Simulation summary

Q: What does PET-OMat-S (machine-learned potential) give for GaCuIr2 (#225)?
A: The aggregate compressional wave velocity VP is 4.680 km/s, the transverse elastic wave velocity in the polycrystal is 2.358 km/s and the θD from elastic constants is 329.1 K.

Q: What does HSE06 hybrid DFT give for Fe2CaSi2 (#139)?
A: The calculated band-gap energy is 0.00 eV.

Task: estimate the vdW-DF3-opt2 result for GaCuHf2 (#225).
Answer: cell volume per atom 17.1 Å³/atom

Q: What does r2SCAN meta-GGA give for CdHgZn5S7 (R3m)?
A: The cell volume per atom is 21.2 Å³/atom.

Q: What does DFT (PBEsol) give for AuMgBa (#187)?
A: The cell volume per atom is 29.9 Å³/atom.

Task: estimate the r2SCAN meta-GGA result for Pd5Cd (Cmmm).
Answer: cell volume per atom 15.5 Å³/atom

Q: What does DFT (PBEsol) give for RhIrBaB2 (#22) (remark: doubtful: it relaxed to a cell whose proportions differ from the given one's by over 8%)?
A: The average DOS within approximately ±0.4 eV of the Fermi level is 0.269 states/eV per atom.

Experimentally, CuBr (F-43m) at ambient pressure has a volume of 23.03 Å³/atom (diffraction).
Task: estimate the AM05 result for γ-CuBr (under 0.5 GPa).
Answer: cell volume per atom 21.8 Å³/atom

Task: estimate the r²SCAN+D3(BJ) result for SnNaAs (#186).
Answer: direction-averaged hole mass mh (harmonic mean) 0.331 m0

Task: estimate the r2SCAN meta-GGA result for InHg2AgS4 (#121) (remark: doubtful).
Answer: κph(300 K) perpendicular to the c axis 0.584 W/m·K

Q: What does PET-OMAD-S (machine-learned potential) give for RhCuAl6 (Fm-3m)?
A: The lowest Γ-point phonon frequency excluding acoustic modes (imaginary reported as negative) is 93.39 cm-1.

Task: estimate the HISS result for RbKCs2S2 (#115).
Answer: calculated band-gap energy 3.25 eV

Task: estimate the PET-OMat-S (machine-learned potential) result for Sr2AuSb (P4/mmm).
Answer: formation energy -0.87 eV per atom

Task: estimate the DFT-LDA result for Sn2GeSi (R3m).
Answer: isotropic shear modulus μ (Hill approximation) 34.23 GPa, modulus of elasticity (Hill average) 86.24 GPa, elastic stiffness c11 110.5 GPa, elastic stiffness c12 37.72 GPa, elastic stiffness c13 31.61 GPa and elastic stiffness c33 115.8 GPa

Q: What does r2SCAN meta-GGA give for In4NAs3 (#160) (-2.4% (0001) biaxial strain, out-of-plane dimension fixed)?
A: The lowest Γ-point phonon frequency excluding acoustic modes (imaginary reported as negative) is 31.57 cm-1.

When unstrained TiO2 (anatase, I41/amd) is measured, the smallest direct gap is 3.5 eV.
Q: What does r2SCAN meta-GGA give for TiO2 (C2/m) (on the lattice of HfO2)?
A: The calculated minimum direct band gap is 2.461 eV.

Task: estimate the LAK result for AlAgO2 (#194) (remark: doubtful: it includes the strain energy of another functional's geometry).
Answer: formation energy -2.24 eV per atom

Q: What does LDA (VWN) give for CaTlSeI (R3m)?
A: The electron effective mass m* is 1.32 m0.

Task: estimate the optPBE-vdW result for Cu2ScLuO2Te2 (#99).
Answer: cell volume per atom 18.0 Å³/atom

Q: What does r2SCAN meta-GGA give for HgCd2MgS4 (#121)?
A: The direction-averaged hole mass mh (harmonic mean) is 0.513 m0.

Q: What does r2SCAN meta-GGA give for MgPb2SSe2 (#44)?
A: The direction-averaged hole mass mh (harmonic mean) is 0.238 m0.

Task: estimate the HSE06 hybrid DFT result for Ag2Ge2Si2As5P (P1).
Answer: cell volume per atom 22.5 Å³/atom

Q: What does DFT (PBEsol) give for AgCo2Si2 (#127)?
A: The bulk resistivity at room temperature is 12.8 uOhm cm.

Q: What does DFT (PBEsol) give for ordered Sn0.5Ge0.5Se2 (#65)?
A: The cell volume per atom is 25.3 Å³/atom.

Task: estimate the r²SCAN+D3(BJ)-ATM result for PtSr2O4 (#65).
Answer: calculated minimum direct band gap 1.436 eV

Task: estimate the DFT (PBEsol) result for Mo4Ta2Nb3 (#164).
Answer: bulk resistivity at room temperature 7.5 uOhm cm

In experiments on Cs3As (P63cm), the volume is 46.77 Å³/atom (293 K, diffraction).
Task: estimate the PET-OMAD-S (machine-learned potential) result for Cs3As (#225).
Answer: cell volume per atom 40.6 Å³/atom

Task: estimate the DFT (PBEsol) result for AlInPSb (#25).
Answer: cell volume per atom 26.8 Å³/atom

Task: estimate the r2SCAN meta-GGA result for ScNaSe2 (#166).
Answer: calculated minimum direct band gap 2.322 eV

Task: estimate the HSEsol result for WMnBaO6 (#149) (ε = +2% along [11-20], all other strain components zero).
Answer: calculated band-gap energy 3.52 eV

Task: estimate the r2SCAN meta-GGA result for NiPdCaP2 (#119) (remark: without LO-TO splitting).
Answer: highest phonon wavenumber at q = 0 (without LO–TO splitting) 401 cm-1

Q: What does r²SCAN+rVV10 give for InGaS2Se (Cmc21) (-2.25% uniaxial strain along [010])?
A: The elastic strain energy is 1.419 meV per atom and the uniaxial normal stress (compression negative) is -0.908 GPa.